Simulation summary

At the HSE06 hybrid DFT level, IrO2 (P42/mnm) (-2% uniaxial strain along [100]) shows a DOS within ~0.2 eV of EF of 0.374 states/eV per atom, an E_strain of 1.608 meV per atom and a uniaxial stress (tension positive) of -2.419 GPa. At the GGA-PBEsol level, In3BP4 (P-4m2, tetragonal) shows a single-crystal elastic constant C33 of 134.3 GPa, a single-crystal elastic constant C44 of 45.47 GPa, a Voigt-Reuss-Hill Poisson ratio ν_VRH of 0.300, an empirically predicted hardness HV of 5.557 GPa, a longitudinal wave velocity of the polycrystalline aggregate of 5.258 km/s and a transverse acoustic velocity vT in polycrystalline form of 2.809 km/s. According to HSE06 hybrid DFT, Sn4S5 (I4/m, tetragonal) has a DOS within ~0.2 eV of EF of 0.347 states/eV per atom. At the MS2 level, LaPdZnGe2 (I-4m2, tetragonal) ((110) biaxial strain, ε = -2%) shows a DOS within ~0.2 eV of EF of 0.252 states/eV per atom. At the rVV10 level, BaCu2GeS3Se (P1) shows a me* of 0.46 mₑ. At the HSE12s+SOC level, TaNbPt (Fmmm) (on the lattice of TaNbCo) shows a DOS within ~0.2 eV of EF of 0.639 states/eV per atom. According to vdW-DF2, Ti2W2C3 (Imm2, orthorhombic) (remark: doubtful: it includes the strain energy of another functional's geometry) has a formation energy of -0.42 eV per atom. According to r2SCAN meta-GGA, Ca3CdO4 (Cmmm, orthorhombic) has a formation energy of -2.74 eV per atom. At the GGA-PBEsol level, YV2Sn2 (I4/mmm, tetragonal) shows a DOS within ~0.2 eV of EF of 0.511 states/eV per atom. At the r2SCAN meta-GGA level, gallium vanadate (GaVO4) (Cmcm, orthorhombic) (remark: doubtful) shows a me* of 3.37 mₑ. At the r2SCAN meta-GGA level, CsCdAs (C2/m) (remark: doubtful) shows a directionally averaged hole effective mass (harmonic mean) of 0.414 mₑ. At the GGA-PBEsol level, MoNi2Al (P4/mmm, tetragonal) shows a formation energy of -0.34 eV per atom. According to r2SCAN meta-GGA, CdTl4Sb4Te (R3m, rhombohedral) (constrained to the CdTl4Sb4Se lattice) has a lowest zone-center optical phonon frequency (negative if imaginary) of 17.28 cm-1. According to optB88-vdW, silver(III) oxide (Ag2O3) (Fdd2, orthorhombic) ((100) biaxial strain, ε = -3%) (remark: doubtful: it relaxed to a cell whose proportions differ from the given one's by over 8%) has an E_strain of 11.69 meV per atom and an avg. in-plane stress (+ = tension) of -4.950 GPa. At the GGA-PBEsol level, Ti2Re (P-3m1, trigonal) shows an ab-plane electron-phonon resistivity at 300 K of 29.99 μΩ cm, a phonon-limited electrical resistivity ρc at 300 K of 14.59 μΩ cm, a λ of 0.411 and an electron mean free path (EMFP) at 300 K of 5.390 nm. According to r2SCAN meta-GGA, Y3HfAl8 (P3m1, trigonal) has an atomic volume of 19.4 Å³ per atom. At the OFR2 level, V2Ga (I4/mmm) shows a DOS within ~0.2 eV of EF of 0.904 states/eV per atom and a mean Fermi velocity ⟨vF⟩ of 2.698 10⁵ m/s. At the r2SCAN meta-GGA level, V4MgC2Sb (P-6m2, hexagonal) shows a formation energy of -0.33 eV per atom. According to PET-OMAD-S (machine-learned potential), beta-bismuth tetratitanate ([010] axis strained by +1%, remaining dimensions unchanged) (remark: without LO-TO splitting) has a maximum zone-center phonon frequency (no LO-TO splitting) of 855 cm-1. According to PET-OMAD-S (machine-learned potential), HgZn5Se2Te4 (P3m1, trigonal) (remark: without LO-TO splitting) has a maximum zone-center phonon frequency (no LO-TO splitting) of 223 cm-1. According to DFT-LDA, 2H-tungsten disulfide (uniaxial strain ε = +3% along [11-20]) has a theoretical minimum vertical band gap of 1.584 eV. As measured, unstrained WS2 (P63/mmc) has a smallest direct gap of 1.97 eV (spectroscopic ellipsometry). At the r2SCAN meta-GGA level, RuTiAl (I4mm, tetragonal) shows a lattice parameter along the a axis of 3.099 Å, a lattice constant c of 9.177 Å, a theoretical density of 6.630 g/cc, an average nearest-neighbor distance of 2.611 Å, a d_min(Ru–first shell) of 2.609 Å and a longest Ru–neighbour distance in the first coordination sphere of 2.616 Å. According to PET-OMAD-S+D3(BJ) (machine-learned potential), GaAl4As5 (I-4m2) (remark: without LO-TO splitting) has a maximum zone-center phonon frequency (no LO-TO splitting) of 398 cm-1. At the HSE06 hybrid DFT level, NaY2AgSe4 (P2/m) (-2% uniaxial strain along [010]) shows a lowest zone-center optical phonon frequency (negative if imaginary) of 14.75 cm-1.